## Gd3Cd7 (Cmmm)
HSEsol results
computed band gap: 0.0 eV

## In2AsSb (P4/nmm), started as P4/nmm
TPSS results
computed band gap: 0.0 eV
experiment: InAs0.50Sb0.50 (alloy, zinc blende, F-43m): band gap = 0.11 eV (film, 5 K, magneto-infrared transmission)

## Mg6Pd2AlGa (Pmm2), +1% uniaxial strain along [010]
HSE12s results
computed band gap: 0.0 eV

## Mg6SnO8 (Fm-3m), +1.5% biaxial strain in the (001) plane, other dimensions held
r²SCAN0 results
computed band gap: 6.6 eV